{"compound": "Yb₂Zn(SO₄)₂(TeO₃)₂", "space_group": "P1̄", "method": "hybrid DFT (HSE06)", "calculated least direct gap [eV]": 4.51}
{"compound": "Ba₃SrRu₂O₉", "space_group": "P3̄m1", "method": "hybrid DFT (HSE06)", "calculated least direct gap [eV]": 2.65}
{"compound": "ZnCrP2O7", "space_group": "P21/c", "method": "hybrid DFT (HSE06)", "calculated least direct gap [eV]": 3.86}
{"compound": "KAgZrS3", "space_group": "P21/m", "method": "hybrid DFT (HSE06)", "calculated least direct gap [eV]": 1.74, "calculated band gap with spin-orbit coupling [eV]": 1.65}
{"compound": "Mg₂GaNbN₄", "space_group": "Pmn2₁", "method": "hybrid DFT (HSE06)", "calculated least direct gap [eV]": 4.27, "calculated band gap with spin-orbit coupling [eV]": 4.15}
{"compound": "Cu₂MnSnTe₄", "space_group": "I4̄2m", "method": "hybrid DFT (HSE06)", "calculated least direct gap [eV]": 0.81}
{"compound": "BaFeRuO₆", "space_group": "P312", "method": "hybrid DFT (HSE06)", "calculated least direct gap [eV]": 0.88}
{"compound": "C14H20CoN10O8", "space_group": "P-1", "method": "hybrid DFT (HSE06)", "calculated least direct gap [eV]": 4.52}
{"compound": "SrCrThN₄", "space_group": "P2₁/m", "method": "hybrid DFT (HSE06)", "calculated least direct gap [eV]": 2.94, "calculated band gap with spin-orbit coupling [eV]": 2.69, "calculated least direct gap with spin-orbit coupling [eV]": 2.92}
{"compound": "BiHgInS₄", "space_group": "Imma", "method": "r2SCAN+rVV10", "calculated least direct gap [eV]": 1.19, "calculated band gap with spin-orbit coupling [eV]": 0.54}
{"compound": "MgCdTe₂", "space_group": "I4̄2d", "method": "GW (G0W0 from r2SCAN)", "calculated least direct gap [eV]": 2.94, "quasiparticle weight at valence top": 0.78, "quasiparticle weight at conduction bottom": 0.80, "calculated band gap with spin-orbit coupling [eV]": 2.69, "calculated least direct gap with spin-orbit coupling [eV]": 2.69}
{"compound": "hcp yttrium trihydride", "space_group": "P6₃cm", "method": "DFT (r2SCAN)", "calculated least direct gap [eV]": 0.14, "observed": "YH3 (P63cm): optical gap = 2.66 eV (at room temperature, by optical transmission, on an epitaxial film)"}
{"compound": "CoRuO4", "space_group": "Pnc2", "method": "hybrid DFT (HSE06)", "calculated least direct gap [eV]": 0.91}
{"compound": "Ac2HfP2N6", "space_group": "R-3m", "method": "hybrid DFT (HSE06)", "calculated least direct gap [eV]": 3.25, "calculated band gap with spin-orbit coupling [eV]": 2.73, "calculated least direct gap with spin-orbit coupling [eV]": 3.15}
{"compound": "BaMg2MnH8", "space_group": "P42/mmc", "method": "hybrid DFT (HSE06)", "calculated least direct gap [eV]": 2.35}
{"compound": "AgCuPtF₆", "space_group": "P4₂nm", "method": "hybrid DFT (HSE06)", "calculated least direct gap [eV]": 1.35, "calculated band gap with spin-orbit coupling [eV]": 1.36, "calculated least direct gap with spin-orbit coupling [eV]": 1.38}
{"compound": "Sr₃CdBr₆Cl₂", "space_group": "C2/m", "method": "hybrid DFT (HSE06)", "calculated least direct gap [eV]": 4.42, "calculated band gap with spin-orbit coupling [eV]": 4.34}
{"compound": "ZnNi₂AsO₆", "space_group": "P1", "method": "hybrid DFT (HSE06)", "calculated least direct gap [eV]": 2.19}
{"compound": "CaPbMnBr₆", "space_group": "P3̄1c", "method": "hybrid DFT (HSE06)", "calculated least direct gap [eV]": 4.09, "calculated band gap with spin-orbit coupling [eV]": 3.25}
{"compound": "Zr₂Br₃Cl₃", "space_group": "Pm", "method": "hybrid DFT (HSE06)", "calculated least direct gap [eV]": 1.08, "calculated band gap with spin-orbit coupling [eV]": 0.93}
{"compound": "Nd4Os6O19", "space_group": "I23", "method": "DFT (r2SCAN)", "remark": "4f levels left out", "calculated least direct gap [eV]": 0.15, "calculated band gap with spin-orbit coupling [eV]": 0.05}
{"compound": "TeSe₂", "space_group": "R3̄m", "method": "hybrid DFT (HSE06)", "calculated least direct gap [eV]": 0.90, "calculated band gap with spin-orbit coupling [eV]": 0.32, "calculated least direct gap with spin-orbit coupling [eV]": 0.73}
{"compound": "C₃H₄N₄", "space_group": "P1̄", "method": "hybrid DFT (HSE06)", "calculated least direct gap [eV]": 3.60, "calculated band gap with spin-orbit coupling [eV]": 3.53}
{"compound": "TlCoSbCl₆", "space_group": "P312", "method": "hybrid DFT (HSE06)", "calculated least direct gap [eV]": 3.42, "calculated band gap with spin-orbit coupling [eV]": 3.19}